DFT results

1. T′-phase lanthanum copper oxide: PET-OMat-S (machine-learned potential) V/N 14.6 Å³/atom; vs experiment: La2CuO4 (Cmce): volume 13.63 Å³/atom (diffraction)
2. CsSnI3 (caesium tin iodide) in No. 140: PBEsol0 V/N 45.4 Å³/atom; vs experiment: CsSnI3 (Pnma): volume 43.59 Å³/atom (300 K, diffraction)
3. TaAlCa2O6 in No. 225: r²SCAN+rVV10 V/N 11.2 Å³/atom
4. InHg2AgS4 in No. 121, +2% uniaxial strain along [001]: r²SCAN+SOC V/N 25.2 Å³/atom